{"formula": "MoTaSe4", "sg": "Pmma", "xc": "r²SCAN+D3(BJ)", "lattice parameter a [Å]": 12.91, "lattice constant b [Å]": 3.381, "c-axis lattice parameter [Å]": 5.864}
{"formula": "TiZnIn2", "sg": "P4/mmm", "case": "Cd substituting for Zn, 1 in 8", "xc": "r2SCAN", "lattice parameter a [Å]": 4.258, "c-axis lattice parameter [Å]": 4.139, "mean distance between the dopant and its 12 nearest neighbours [Å]": 3.021, "relative change in volume per atom [%]": 1.147}
{"formula": "CrPO5", "sg": "Cc", "xc": "r2SCAN", "lattice parameter a [Å]": 7.200, "lattice constant b [Å]": 6.842, "c-axis lattice parameter [Å]": 7.158}
{"formula": "US2O9", "sg": "P-1", "xc": "PBEsol", "lattice parameter a [Å]": 6.610, "lattice constant b [Å]": 6.878, "c-axis lattice parameter [Å]": 8.106, "measured": "a = 6.478, b = 6.842, c = 8.001 Å (on the paper's own axes)"}
{"formula": "AlInZnO4", "sg": "Cmcm", "xc": "r2SCAN", "lattice parameter a [Å]": 5.768, "lattice constant b [Å]": 8.794, "c-axis lattice parameter [Å]": 6.349}
{"formula": "Nb2TaC2", "sg": "R-3m", "xc": "r2SCAN", "lattice parameter a [Å]": 3.153, "c-axis lattice parameter [Å]": 22.46, "ρ [g cm⁻³]": 10.07, "mean nearest-neighbour distance [Å]": 2.193, "minimum interatomic distance [Å]": 2.182}
{"formula": "Sr2AlNbO6 (strontium aluminum niobate)", "sg": "Fm-3m", "case": "hydrogen-for-oxygen substitution (H_O), 1 in 24", "xc": "r2SCAN", "lattice parameter a [Å]": 7.793, "mean distance between the dopant and its 2 nearest neighbours [Å]": 2.017, "relative change in volume per atom [%]": 0.217}
{"formula": "CoNa2Se2", "sg": "Ibam", "case": "gold-for-cobalt substitution (Au_Co), 1 in 6", "xc": "PBEsol", "remark": "not the ground state", "lattice parameter a [Å]": 6.499, "lattice constant b [Å]": 11.88, "c-axis lattice parameter [Å]": 5.751, "mean distance between the dopant and its 4 nearest neighbours [Å]": 2.597, "relative change in volume per atom [%]": 1.980}
{"formula": "Ti3Ni13", "sg": "P-6m2", "case": "V substituting for Ti (site 1 of 2), 16.7% V", "xc": "PBEsol", "lattice parameter a [Å]": 4.993, "c-axis lattice parameter [Å]": 8.139, "mean distance between the dopant and its 12 nearest neighbours [Å]": 2.486, "relative change in volume per atom [%]": -0.676}
{"formula": "V3Sn", "sg": "P4/mmm", "case": "In substituting for Sn, 1 in 8", "xc": "r2SCAN", "lattice parameter a [Å]": 4.149, "c-axis lattice parameter [Å]": 3.498, "mean distance between the dopant and its 12 nearest neighbours [Å]": 2.793, "relative change in volume per atom [%]": -0.029}
{"formula": "tetragonal Cs2IrCl4Br2", "sg": "#139", "case": "Bi incorporated on the Ir sublattice, 1 in 4", "xc": "r2SCAN", "lattice parameter a [Å]": 7.578, "c-axis lattice parameter [Å]": 10.19, "mean distance between the dopant and its 6 nearest neighbours [Å]": 2.733, "relative change in volume per atom [%]": 3.046}
{"formula": "TaVO4", "sg": "I-4m2", "case": "titanium-for-vanadium substitution (Ti_V), 1 in 5", "xc": "r2SCAN", "lattice parameter a [Å]": 3.897, "c-axis lattice parameter [Å]": 9.635, "mean distance between the dopant and its 6 nearest neighbours [Å]": 1.980, "relative change in volume per atom [%]": 0.502}
{"formula": "Al5In2As7", "sg": "R3m", "xc": "r2SCAN", "lattice parameter a [Å]": 4.098, "c-axis lattice parameter [Å]": 70.43}
{"formula": "Pd (palladium)", "sg": "R-3m", "xc": "r2SCAN", "lattice parameter a [Å]": 2.749, "c-axis lattice parameter [Å]": 20.56, "ρ [g cm⁻³]": 11.81, "mean nearest-neighbour distance [Å]": 2.749, "minimum interatomic distance [Å]": 2.749, "measured": "Pd (Fm-3m): density = 11.995 g/cm³ (293 K, X-ray)"}
{"formula": "AgAuS2", "sg": "P21/c", "case": "Se substituting for S (3-fold site), 12.5% Se", "xc": "HSE06", "lattice parameter a [Å]": 6.316, "lattice constant b [Å]": 8.981, "c-axis lattice parameter [Å]": 6.498, "mean distance between the dopant and its 3 nearest neighbours [Å]": 2.505, "relative change in volume per atom [%]": 1.367}
{"formula": "Al3Ga3P5As", "sg": "P2", "xc": "r2SCAN", "lattice parameter a [Å]": 5.501, "lattice constant b [Å]": 5.499, "c-axis lattice parameter [Å]": 8.697}